| Compound | Space group | System | Method | V/N [Å³/atom] | experiment |
|---|---|---|---|---|---|
| LaB3O6 | P63, no. 173 | spin-paired calculation | PBE | 9.3 | LaB3O6 (C2/c): volume = 10.60 Å³/atom (diffraction) |
| Sb2AsSe2 | C2/m, no. 12 | - | r2SCAN+rVV10 | 27.0 | - |
| La2MgO4 | I4/mmm, no. 139 | - | r2SCAN | 14.7 | - |
| PdHgSn | F-43m, no. 216 | - | r2SCAN | 22.2 | - |